Calculations on lonsdaleite (C) (P63/mmc) with non-SCC DFTB (tight binding) yield an atomic volume of 5.7 Å3/atom. When C (P63/mmc) is measured, the volume is 5.56 Å³/atom (diffraction).

Calculations on NbPSe (Immm) (+1% uniaxial strain along [010]) with DFT-PBEsol yield a density of states N(E) averaged over approximately EF ± 0.2 eV of 0.497 states/eV per atom, a total energy per atom referenced to zero strain of 1.389 meV atom⁻¹ and a uniaxial stress (tension positive) of 2.360 GPa.

With revPBE+D3, we obtain for AgMgP (Pnma) (+3% biaxial strain in the (001) plane) an atomic volume of 18.2 Å3/atom.

Calculations on MoSSe (P-3m1) with DFT (LDA) yield an atomic volume of 18.1 Å3/atom.

Calculations on MgO2Zn (Cm) (Cm order with 56% unlike pairs) with DFT-PBE yield an enthalpy of formation of -2.06 eV atom⁻¹.

Calculations on Fe2Co3Ni3 (Pmc21) with MACE-MPA-0 (machine-learned potential) yield a lowest optical-branch frequency at the BZ center (negative for an imaginary mode) of 76.03 cm-1.

Calculations on alpha-Ti (P63/mmc) (+1.8% shear strain between [0001] and [1-100]) with GFN1-xTB (tight binding) (remark: without LO-TO splitting) yield a top zone-centre optical mode of 305 cm-1.

With PBE+rVV10L, we obtain for TaMoN2 (P-6) a density of states N(E) averaged over approximately EF ± 0.4 eV of 0.518 states/eV per atom.

With MACE-MPA-0 (machine-learned potential), we obtain for N6V5W (C2/m) a lowest optical-branch frequency at the BZ center (negative for an imaginary mode) of 91.74 cm-1.

Calculations on Te2Zr (P-3m1) with PBE+D3(BJ) yield an atomic volume of 28.1 Å3/atom.

With PBE+U, we obtain for Cu3O12ScV4 (C2/m) an enthalpy of formation of -2.13 eV atom⁻¹.

With DFT-PBEsol, we obtain for C2Os (Pmmn) a computed band gap of 0.00 eV.

With DFT (LDA), we obtain for Hg2Te3Zn (Imm2) (+0.75% biaxial strain in the (010) plane) a lowest optical-branch frequency at the BZ center (negative for an imaginary mode) of 25.24 cm-1.

Calculations on NbSi4TaTi2 (Pmmm) with DFT-PBE yield a lattice constant a of 3.577 Å, a b-axis lattice constant of 4.551 Å, a c of 7.538 Å, a mass per unit volume of 6.522 g/cm3, an average nearest-neighbour interatomic distance of 2.581 Å and a shortest Si–X distance (X in the first shell) of 2.562 Å.

With PBEsol0, we obtain for GaAlN2 (P3m1) (on the lattice of InAlN2) a computed min. direct gap of 3.388 eV.

Calculations on HfSi4Ta2Zr (Pmm2) with DFT-PBEsol yield a density of states N(E) averaged over approximately EF ± 0.2 eV of 0.420 states/eV per atom.